DFT results

Crystal; Space group; System; experimental value; Functional; Result
skutterudite Ru4LaSb12; -; -; -; vdW-DF2; energy of formation -0.18 eV/atom
sodalite-type WAl6Ca4O16; I-43m; -; -; BLYP; "isotropic shear modulus 35.7 GPa; isotropic Young's modulus 93.2 GPa; isotropic Poisson's ratio 0.306; elastic constant C11 107 GPa; elastic constant C12 66.7 GPa; elastic constant C13 66.7 GPa"
orthorhombic bismuth thiophosphate (BiPS4); Ibca; after r2SCAN+rVV10 structural relaxation; -; G₀W₀@r2SCAN; calculated least direct gap 2.50 eV
dreyerite (BVO); -; -; -; MS2; "isotropic shear modulus 38.8 GPa; isotropic Young's modulus 105 GPa; isotropic Poisson's ratio 0.356; elastic constant C11 199 GPa; elastic constant C12 45.7 GPa; elastic constant C13 90.5 GPa"
YbAl2; Fd-3m; -; -; HSE; volume 21.1 Å³/atom
hexagonal close-packed osmium; -; -; volume = 13.98 Å³/atom (diffraction); BLYP; volume 14.9 Å³/atom
spinel Ti2LiO4; Fd-3m; -; -; rev-vdW-DF2; net moment 0.00 μB/atom
monoclinic Sn5Cu6; -; -; -; vdW-DF-cx; "elastic constant C33 147 GPa; elastic constant C44 35.7 GPa; elastic constant C66 42.2 GPa"
Li2In2SiSe6; Cc; -; a = 12.621, b = 7.379, c = 12.58 Å (single crystal, 296 K, single-crystal diffraction, on the paper's own axes); HSEsol; "lattice constant a 12.596 Å; lattice constant b 7.368 Å; lattice constant c 12.545 Å; cell angle β 109.85 degrees"
3R-cuprous chromite; -; -; ordered moment = 2.8 μB (for Cr, give or take 0.2, the largest moment of an elliptical helix, at 5 K, by neutron diffraction, on a single crystal); r²SCAN; spin moment of Cr 2.40 μB
Heusler AlVMn2; -; -; -; BEEF-vdW; volume 12.4 Å³/atom
double perovskite EuBa2SbO6; -; -; volume = 15.29 Å³/atom (diffraction); r2SCAN+D3; volume 15.3 Å³/atom